Computed values

With N12, we obtain for AuPdIn2 (Pm) (remark: doubtful) a ⟨v<sub>F</sub>⟩ of 7.880 10⁵ m/s.
With HSE06, we obtain for Li3 P1 Se3 Te1 (Cm, monoclinic) a computed direct gap E<sub>g</sub>,dir of 2.599 eV.
Calculations on Nb3Ru (Fm-3m) (at 15 GPa) with OFR2 yield an atomic volume of 15.4 Å^3/atom.
Calculations on Cu1 Pt4 (I4/mmm, tetragonal) with r²SCAN yield a lowest zone-centre optic mode frequency (negative when imaginary) of 57.71 cm⁻¹.
With LDA, we obtain for Al2 B1 Ga1 P4 (Pm, monoclinic) a ΔH<sub>f</sub> of -0.38 eV/atom.
With r²SCAN, we obtain for Li1 Mg1 Pt1 Sn1 (F-43m, cubic) an atomic volume of 16.8 Å^3/atom. Experimentally, it has a volume of 16.36 Å³/atom (diffraction).
With r²SCAN, we obtain for Ni5Tl (Cmmm) (remark: doubtful: the result may have an error that comes from the set-up or the analysis) a lowest zone-centre optic mode frequency (negative when imaginary) of -150.4 cm⁻¹.
Calculations on Al3 As3 Ga2 N1 P1 (Cm, monoclinic) with PBEsol+D3(BJ) (remark: doubtful: it includes the strain energy of another functional's geometry) yield an E<sub>mix</sub> (ref. Ga<sub>5</sub>NPAs<sub>3</sub> and Al<sub>5</sub>NPAs<sub>3</sub>, both Cm) of 44.61 meV per atom.
With HSE06, we obtain for Au2 Bi1 Cu1 In1 (P3m1, trigonal) a computed E<sub>g</sub> of 0.00 eV.
Calculations on Au1 K4 P2 Rb1 (R-3m, rhombohedral) with r²SCAN yield a CBM effective mass of 0.29 m₀.
With r²SCAN, we obtain for Al1 Hg3 La1 (I4mm, tetragonal) a ΔH<sub>f</sub> of -0.41 eV/atom.
Calculations on Al2 Ga2 Se1 Te5 (P1, triclinic) with HSE06 yield a theoretical density of 4.783 g/cm^3, a mean nearest-neighbour (NN) spacing of 2.529 angstrom, a lattice parameter a of 7.240 angstrom, a cell length b of 7.262 angstrom, a c of 7.991 angstrom and an average distance from Se to its 2 nearest neighbors of 2.348 angstrom.
With r²SCAN+rVV10, we obtain for Cu2 Fe1 Mn1 N2 Ni4 (I4/mmm, tetragonal) (remark: not the ground state) a density of states within about 0.4 eV of the Fermi energy of 0.647 states/eV per atom, a spin polarization near E<sub>F</sub> of -31.38 %, a largest local spin magnetic moment μ<sub>spin</sub> of 3.270 μB and an E<sub>mix</sub> (ref. MnNi<sub>2</sub>CuN and FeNi<sub>2</sub>CuN, both P4/mmm) of -2.262 meV per atom.
Calculations on Au4 Ca1 Sb4 Sr3 (Fmm2, orthorhombic) with HSE06 yield a density of states within about 0.4 eV of the Fermi energy of 0.173 states/eV per atom.
With WC, we obtain for CuAlBi (P63mc) (remark: doubtful: it includes the strain energy of another functional's geometry) a ΔH<sub>f</sub> of 0.13 eV/atom.
With r²SCAN+D3(BJ), we obtain for Sb4 Se5 Te1 (Cm, monoclinic) a computed E<sub>g</sub> of 0.29 eV.
With LDA+SOC, we obtain for lanthanum oxybromide (LaOBr) (P4/nmm, tetragonal) (P = 0.5 GPa) an atomic volume of 19.8 Å^3/atom. Experiment gives LaOBr (P4/nmm) at ambient pressure a volume of 21.31 Å³/atom (diffraction).
Calculations on Cl1 Cs1 Li2 Te1 (I4mm, tetragonal) with PET-OMAD-S (machine-learned potential) yield a Voigt–Reuss–Hill shear modulus of 4.79 GPa, a Hill-averaged Young's modulus of 12.82 GPa, an elastic tensor component C<sub>11</sub> of 36.20 GPa, an elastic tensor component C<sub>12</sub> of 4.07 GPa, an elastic tensor component C<sub>13</sub> of 5.64 GPa and an elastic tensor component C<sub>33</sub> of 19.63 GPa.
With r²SCAN+D3(BJ), we obtain for stannite Cu<sub>2</sub>ZnSiTe<sub>4</sub> (+2.4% biaxial (100) strain at constant perpendicular cell length) a computed E<sub>g</sub> of 0.38 eV. In experiments on unstrained Cu2ZnSiTe4 (tetragonal, I-42m), the band gap is 1.47 eV.
With r²SCAN, we obtain for Sc8Li3Mg (Cm) a density of states within about 0.4 eV of the Fermi energy of 1.270 states/eV per atom and a highest zone-center phonon frequency of the computed cell of 331.3 cm⁻¹.
With TM, we obtain for wurtzite-derived Mg<sub>2</sub>PN<sub>3</sub> (ε<sub>biax</sub> = +2% in the (100) plane) an elastic strain energy of 7.241 meV per atom and a mean in-plane stress (negative in compression) of 5.592 GPa.
With MACE-MPA-0 (machine-learned potential), we obtain for NbMo (Imma) an atomic volume of 16.8 Å^3/atom.
With PET-OMat-S (machine-learned potential), we obtain for HfMoPt4 (Pmmm) a ΔH<sub>f</sub> of -0.69 eV/atom.
With SevenNet-l3i5 (machine-learned potential), we obtain for Ge3 Si1 Sn2 (Imm2, orthorhombic) a lowest zone-centre optic mode frequency (negative when imaginary) of 46.70 cm⁻¹.
Calculations on As1 Ca1 Mg2 P1 (P3m1, trigonal) with r²SCAN yield an atomic volume of 22.4 Å^3/atom.
With MS2, we obtain for YRhInGa4 (P4/mmm) a computed E<sub>g</sub> of 0.00 eV.
Calculations on ZrAuAl (Cmcm) with GGA-PBEsol yield an atomic volume of 17.9 Å^3/atom.
Calculations on Cd2 Mg2 Se1 Te3 (R3m, rhombohedral) with HSE06 yield a ΔH<sub>f</sub> of -0.88 eV/atom.
Calculations on B1 Y1 (Cmcm, orthorhombic) with HSE06 (remark: without LO-TO splitting) yield a highest optical phonon frequency at Γ of 931 cm⁻¹.
Calculations on Ag1 Cl6 K1 Sb1 (C2, monoclinic) with MS1 (remark: doubtful: the average over energy may be far from the value at the Fermi level itself, and can even change the other way) yield a density of states within about 0.2 eV of the Fermi energy of 0.604 states/eV per atom.
Calculations on Ba2Hg3Ga (Pmm2) with BEEF-vdW (remark: doubtful) yield a density of states within about 0.2 eV of the Fermi energy of 0.570 states/eV per atom.
Calculations on Rb1 Se3 Si1 Tl1 (P1, triclinic) with GGA-PBEsol yield an aggregate compressional wave velocity V<sub>P</sub> of 2.072 km s⁻¹, an aggregate shear-wave velocity V<sub>S</sub> of 1.121 km s⁻¹ and a Debye temperature from elastic wave velocities of 119.3 K.